HfO<sub>8</sub>Ti<sub>2</sub>Zr (space group P2) | DFT-PBE | volume: 13.1 Å³ per atom
elpasolite Cs<sub>2</sub>F<sub>6</sub>InK, [110], [001] shear strain component = +4.5% | PET-MAD-S 1.6 (machine-learned potential) | ΔE vs. the undeformed cell: 1.474 meV per atom | σ<sub>shear</sub>: 0.539 GPa
Ti2VMoN2 (space group Imm2), +2% uniaxial strain along [010] | DFT-PBEsol | calculated band-gap energy: 0.00 eV
MnZnS2 (space group Cm), +1.5% biaxial strain in the (001) plane | DFT-PBEsol | lattice parameter along the a axis: 6.579 Å | unit cell dimension b: 3.869 Å | c-axis lattice parameter: 6.251 Å | density ρ: 3.850 g/cc | ⟨d<sub>NN</sub>⟩: 2.324 Å | minimum first-shell distance around Mn: 2.312 Å
LiNbO3-type O<sub>3</sub>SnZn | HSE06@PBE | calculated band-gap energy: 3.13 eV; vs observed: band gap = 3.4 eV
Bi<sub>2</sub>SnTe<sub>4</sub>, 2D sheet | DFT-PBE | min. optical phonon freq. at Γ (imag. as negative): 26.85 cm⁻¹
Na2HgO2 (space group I4/mmm), +0.8% biaxial strain in the (001) plane | DFT-PBE | volume: 16.5 Å³ per atom; vs observed: unstrained Na2HgO2 (I4/mmm): volume = 15.58 Å³/atom (diffraction)
SnWSe4 (space group P-6m2), on the lattice of SnWS4 | PBE+rVV10L | calculated band-gap energy: 0.00 eV
K4As3 (space group Cmcm) | DFT-PBE | DOS within ~0.4 eV of E<sub>F</sub>: 0.279 states/eV per atom
Co10Rh5Ni (space group Pm) | DFT-PBEsol | magnetic moment per atom: 1.29 μB/atom
Ge3C (space group P3m1), +1.6% biaxial strain in the (0001) plane, other dimensions held | DFT (LDA) | DOS within ~0.2 eV of E<sub>F</sub>: 0.188 states/eV per atom
ordered Hf<sub>0.75</sub>Zr<sub>0.25</sub>O<sub>2</sub> (space group P-4m2), under biaxial strain of +1% in the (100) plane | DFT (LDA) | calculated minimum direct energy gap: 4.228 eV
NTi, with the lattice vectors of HfN | DFT-PBEsol (remark: without LO-TO splitting) | ω<sub>max</sub>(Γ): 319 cm⁻¹
In2GaN3 (space group Cm), -2.4% uniaxial strain along [001] | GFN1-xTB (tight binding) | volume: 15.6 Å³ per atom
fluorite-type LuH2 (space group Fm-3m), -2% biaxial strain in the (001) plane | PET-OMat-S (machine-learned potential) | volume: 10.3 Å³ per atom; vs observed: unstrained LuH2 (Fm-3m): volume = 10.62 Å³/atom (diffraction)
Pd4Au3Ag2Sn3 (space group P-3m1), +2.4% biaxial strain in the (11-20) plane | DFT-r2SCAN | DOS within ~0.4 eV of E<sub>F</sub>: 0.381 states/eV per atom | ΔE vs. the undeformed cell: 6.619 meV per atom | average of the two in-plane principal stresses (tension taken as positive): 2.397 GPa
La<sub>2</sub>O<sub>6</sub>RuSc (space group P4/mmm) | PET-OMat-S (machine-learned potential) (remark: without LO-TO splitting) | ω<sub>max</sub>(Γ): 745 cm⁻¹
CoNiW<sub>2</sub> (space group P4/mmm) | DFT-PBEsol (remark: not the ground state) | DOS within ~0.2 eV of E<sub>F</sub>: 1.226 states/eV per atom | spin polarization ratio near the Fermi energy: 0.26 % | largest atomic spin magnetic moment: 0.264 μ_B
AlGaInP<sub>3</sub> (space group P3m1) | MACE-MPA-0 (machine-learned potential) | volume: 22.7 Å³ per atom
GaN, 2D sheet | HSE06@PBE | electron affinity χ: 2.61 eV
SbSI (space group P21/m), -1.5% uniaxial strain along [100], other dimensions held | PBE+D3(BJ) | ΔE vs. the undeformed cell: 0.892 meV per atom | uniaxial stress σ (positive in tension): -0.596 GPa
Fe<sub>7</sub>IrO<sub>12</sub> (space group C2/m) | PBE+U | largest atomic spin magnetic moment: 4.320 μ_B
Cd<sub>2</sub>SSe<sub>2</sub>Zn (space group Cm), under biaxial strain of -2% in the (100) plane | HSE06@PBE (remark: doubtful: the k-mesh, or the interpolation on it, may be too coarse) | calculated band-gap energy: 1.61 eV
S<sub>4</sub>TaW (space group P-6m2) | rev-vdW-DF2 | density ρ: 7.318 g/cc | ⟨d<sub>NN</sub>⟩: 2.445 Å | lattice parameter along the a axis: 3.245 Å | c-axis lattice parameter: 12.27 Å | avg. NN distance at the S site (3 neighbors): 2.445 Å
Ge4SSe2Te (space group Pm), +2.4% uniaxial strain along [100] | PBE0@PBE (remark: doubtful: the k-points may have missed a band edge, or a crossing of bands) | calculated band-gap energy: 1.76 eV
MgSnAs2 (space group R3m), +1.5% uniaxial strain along [11-20] | PET-MAD-S 1.6 (machine-learned potential) | volume: 28.0 Å³ per atom
CoMgO<sub>2</sub> (space group Cm) | DFT-PBE | largest atomic spin magnetic moment: 2.365 μ_B
AlO<sub>3</sub>Y (space group R-3c) | DFT-r2SCAN | directionally averaged hole effective mass (harmonic mean): 0.970 m0
ScZn<sub>4</sub> (space group I4/mmm) | DFT-PBEsol | density ρ: 6.545 g/cc | ⟨d<sub>NN</sub>⟩: 2.475 Å | lattice parameter along the a axis: 6.004 Å | c-axis lattice parameter: 4.315 Å | avg. NN distance at the Zn site (12 neighbors): 2.847 Å
Si8C7Ge (space group Pm), +1% biaxial strain in the (100) plane | PET-OMat-S (machine-learned potential) | ΔE vs. the undeformed cell: 2.818 meV per atom | average of the two in-plane principal stresses (tension taken as positive): 3.837 GPa
BN (space group P-6m2), pressure: 1 GPa | rev-vdW-DF2 | relative volume change: -2.555 %
ordered GaTe<sub>0.5</sub>Se<sub>0.5</sub>, 2D sheet | DFT-PBEsol | min. optical phonon freq. at Γ (imag. as negative): 51.89 cm⁻¹